Simulation summary

compound; symmetry; system; measured; functional; result
Cs3VCl6; P2_1/c; -; -; DFT-PBE; "density 3.05 g/cm³; energy above competing phases 22 meV/atom; cohesive energy 3.37 eV/atom"
Cs2YAlF6; Fm-3m; -; -; DFT-HSE06; calculated band gap 4.31 eV
Y3Fe5O12; Ia-3d; -; saturation moment per atom 0.25 μB (garnet, approximate value); r2SCAN+U; net moment 0.25 μB/atom
BiTeBr; P3m1; -; density 6.65 g/cm³ (experimental density); r2SCAN+D4; "density 6.48 g/cm³; energy above competing phases -38 meV/atom"
Cs2MgF4; I4/mmm; -; -; DFT-HSE06; net moment 0.00 μB/atom
LuAl(BO3)2; R-3; -; -; DD-RSH-CAM with spin-orbit coupling; calculated excess of the least direct gap over the band gap by DD-RSH-CAM 0.00 eV
K3Zn2MnF9; P4/mmm; -; -; r2SCAN+U; net moment 0.00 μB/atom
TlSbO3; I4132; -; -; DFT-HSE06; calculated band gap 3.05 eV
KAlSi3O8; Cm; -; KAlSi3O8 (phase not stated): density 2.56 g/cm³ (orthoclase or microcline not distinguished); r2SCAN0; "calculated least direct gap 8.06 eV; density 2.58 g/cm³; energy above competing phases -14 meV/atom"
chromium(IV) oxide; C2/m; -; -; r2SCAN+U; "shear modulus 79 GPa; Young's modulus 207 GPa"
yttrium titanium oxysulfide; I4/mmm; -; -; DFT-PBE; net moment 0.00 μB/atom
RhPtBi4; C2/m; spin-unpolarized; -; DFT-r2SCAN; volume 25.9 Å³/atom
KMn2Cd2As3; R3m; -; -; r2SCAN+rVV10; calculated band gap 0.00 eV
Rb3TaTe4; I-43m; spin-unpolarized; -; DFT-PBE; volume 45.0 Å³/atom
CuCrF6; P312; -; -; r2SCAN+U; "largest atomic moment 2.19 μB; magnetisation 0.14 T; lead of parallel spins over the best other order -145 meV per magnetic atom"
Co2BeB3; P6/mmm; -; -; DFT-r2SCAN; "largest atomic moment 0.81 μB; magnetisation 0.39 T; size of the spin polarisation at Fermi level 36 %; lead of parallel spins over the best other order 20 meV per magnetic atom"
LiFe2TaO6; Fdd2; -; -; r2SCAN+U; net moment 0.00 μB/atom
SrMnF6; Fm-3m; -; -; r2SCAN+U; volume 18.7 Å³/atom
Cs3Fe2Cl9; C2/m; -; Cs3Fe2Cl9 (P63/mmc): volume 28.79 Å³/atom (diffraction); r2SCAN+U+rVV10; volume 27.6 Å³/atom
MgAuIn; P-62m; -; -; DFT-PBE; bulk modulus 65 GPa
BiGaO3; R3c; -; -; r2SCAN+rVV10; volume 11.9 Å³/atom
bismuth orthoborate; Pna2_1; -; -; r2SCAN+rVV10; "density 7.54 g/cm³; energy above competing phases 50 meV/atom; cohesive energy 5.47 eV/atom"
BaRu2Ge2; I4/mmm; -; -; DFT-r2SCAN; bulk modulus 65 GPa
NiVSe2; P2/c; -; -; DFT-r2SCAN; volume 17.3 Å³/atom